Computed values

Calculations on tetragonal Rb2TlInTe4 in I-42m with hybrid DFT (HSE06) yield a calculated Eg^dir of 1.56 eV. Calculations on orthorhombic CsMnFeP2 in Cmme (transition: Néel) with r2SCAN linear response, mean field yield a Néel temperature in the mean-field approximation (linear response) of 2067 K. When HgS (P3121) is measured, the band gap is 2.0 eV. Calculations on cinnabar (HgS) in P3121 with hybrid DFT (HSE06) yield a calculated Eg of 2.35 eV. Calculations on LaLu2BiO6 in Pmc21 with DFT (r2SCAN) yield a net spin moment of 0.00 μ_B/atom.